Computed values

compound, symmetry, case, theory, remark, result, lab value
La3YSc4Sb4, I4mm, +1.8% shear deformation between [001] and [100], r2SCAN, -, average DOS within approximately ±0.4 eV of the Fermi level 0.973 states/eV per atom; strain energy per atom 0.940 meV atom⁻¹; shear stress 0.593 GPa, -
ordered TiSi0.5Ge0.5, Pm, -, PBEsol, -, average DOS within approximately ±0.4 eV of the Fermi level 0.477 states/eV per atom; maximum zone-centre phonon frequency ω_max of the modelled cell 417.0 cm^-1; excess enthalpy over a mechanical mixture of Cmcm TiSi and Cmcm TiGe 10.86 meV atom⁻¹, -
La6Zn4AlSi, I4/mmm, -, rev-vdW-DF2, -, average DOS within approximately ±0.4 eV of the Fermi level 0.882 states/eV per atom, -
Hf2SbAsBi2, P4mm, -, optB88-vdW, doubtful, average DOS within approximately ±0.4 eV of the Fermi level 0.312 states/eV per atom, -
LiCaRuGa3, R3m, -, HSE06, -, average DOS within approximately ±0.4 eV of the Fermi level 0.401 states/eV per atom; excess enthalpy over a mechanical mixture of R-3m Ca2RuGa3 and R-3m Li2RuGa3 2.834 meV atom⁻¹, -
RuRhAu2, F222, -, HSE06, -, average DOS within approximately ±0.4 eV of the Fermi level 0.784 states/eV per atom; maximum zone-centre phonon frequency ω_max of the modelled cell 204.8 cm^-1; excess enthalpy over a mechanical mixture of I41/amd RhAu and I41/amd RuAu 71.07 meV atom⁻¹, -
LaY4Ta2O12, Cm, -, r2SCAN, "doubtful: a missing or small moment may come from starting with too little spin, or none", average DOS within approximately ±0.4 eV of the Fermi level 0.080 states/eV per atom, -
La2YAlN, P4/mmm, -, HSE06, -, average DOS within approximately ±0.4 eV of the Fermi level 0.351 states/eV per atom, -
MgIn3Ga2O8, Imm2, -, HSE06, -, average DOS within approximately ±0.4 eV of the Fermi level 0.083 states/eV per atom; excess enthalpy over a mechanical mixture of F-43m MgGa5O8 and F-43m MgIn5O8 16.55 meV atom⁻¹, -
Al6N2P2SbAs, P1, -, r2SCAN-L, -, average DOS within approximately ±0.4 eV of the Fermi level 0.055 states/eV per atom, -
TaVAl, Imma, -, r2SCAN+D3(BJ), -, average DOS within approximately ±0.4 eV of the Fermi level 0.755 states/eV per atom, -
SrNiSi, P4/nmm, -, PBEsol, -, average DOS within approximately ±0.4 eV of the Fermi level 0.691 states/eV per atom; maximum zone-centre phonon frequency ω_max of the modelled cell 360.2 cm^-1, -
Ba2Ga3Si, P6/mmm, (11-20)-plane biaxial strain: -2%, PBEsol, -, average DOS within approximately ±0.4 eV of the Fermi level 0.518 states/eV per atom; strain energy per atom 7.224 meV atom⁻¹; mean in-plane stress σ∥ (positive = tensile) -2.267 GPa, -
TiTa3Nb2N6, R32, -, BLYP, -, average DOS within approximately ±0.4 eV of the Fermi level 0.311 states/eV per atom, -
theta-MnN, I4/mmm, uniaxially strained by -3% along [110], r2SCAN+rVV10, -, "average DOS within approximately ±0.4 eV of the Fermi level 0.300 states/eV per atom; largest atomic spin magnetic moment 3.375 μB; strain energy per atom 8.559 meV atom⁻¹; σ (uniaxial, tension positive) -11.27 GPa", "unstrained MnN (theta-MnN, tetragonally distorted NaCl type, I4/mmm): ordered moment 3.3 μB (for Mn, 300 K, neutron powder diffraction)"
Hf3VO8, Immm, -, LDA, -, average DOS within approximately ±0.4 eV of the Fermi level 0.299 states/eV per atom; degree of spin polarisation around EF 97.88 %; largest atomic spin magnetic moment 0.972 μB, -
Ca2La4Pd3Pt3, I4/mmm, -, r2SCAN, -, average DOS within approximately ±0.4 eV of the Fermi level 0.530 states/eV per atom; maximum zone-centre phonon frequency ω_max of the modelled cell 201.3 cm^-1; excess enthalpy over a mechanical mixture of P4/mmm CaLa2Pd3 and P4/mmm CaLa2Pt3 -10.86 meV atom⁻¹, -
ZnHgAl, P4/nmm, -, LDA, doubtful, average DOS within approximately ±0.4 eV of the Fermi level 0.315 states/eV per atom, -
Zn2Co2N, P4/mmm, -, HSE06, -, average DOS within approximately ±0.4 eV of the Fermi level 0.215 states/eV per atom; degree of spin polarisation around EF -26.35 %; largest atomic spin magnetic moment 1.181 μB, -
AuCuSn, Imm2, -, PBEsol, -, "average DOS within approximately ±0.4 eV of the Fermi level 0.307 states/eV per atom; maximum zone-centre phonon frequency ω_max of the modelled cell 185.5 cm^-1; Drude plasma energy ħω_p averaged over directions 7.101 eV; product of resistivity and electron mean free path, averaged over directions 10.70 10⁻¹⁶ Ω m²", -
Zr4V4Al3Ga, Amm2, -, HSE12+SOC, -, average DOS within approximately ±0.4 eV of the Fermi level 0.620 states/eV per atom, -
Zr3As4, I-43d, -, r2SCAN, -, average DOS within approximately ±0.4 eV of the Fermi level 0.208 states/eV per atom, -
TiTeH2, Cm, -, LDA, -, average DOS within approximately ±0.4 eV of the Fermi level 0.293 states/eV per atom, -
WC-type VN, P-6m2, -, rev-vdW-DF2, -, average DOS within approximately ±0.4 eV of the Fermi level 0.241 states/eV per atom, -
Pb3Ge4, R-3m, -, r2SCAN, -, average DOS within approximately ±0.4 eV of the Fermi level 0.154 states/eV per atom, -
SnSTe, F-43m, -, LDA, -, average DOS within approximately ±0.4 eV of the Fermi level 0.356 states/eV per atom, -
Ti3WSSe7, Pm, -, r2SCAN, -, average DOS within approximately ±0.4 eV of the Fermi level 0.411 states/eV per atom, -
HfZr2Au3Ag3Zn3, Imm2, -, r2SCAN+D3(BJ)-ATM, -, average DOS within approximately ±0.4 eV of the Fermi level 0.379 states/eV per atom, -
LuRu, Pm-3m, -, LDA, -, average DOS within approximately ±0.4 eV of the Fermi level 0.952 states/eV per atom, -
Mg3Hf5ZrN3, Cm, -, HISS, -, average DOS within approximately ±0.4 eV of the Fermi level 0.351 states/eV per atom, -
In2Al4N5P, P3m1, same cell size and shape as Ga2Al4N5P, PBEsol, -, average DOS within approximately ±0.4 eV of the Fermi level 0.062 states/eV per atom, -
In2TaAlB8, P6/mmm, -, HSE06, -, average DOS within approximately ±0.4 eV of the Fermi level 0.227 states/eV per atom, -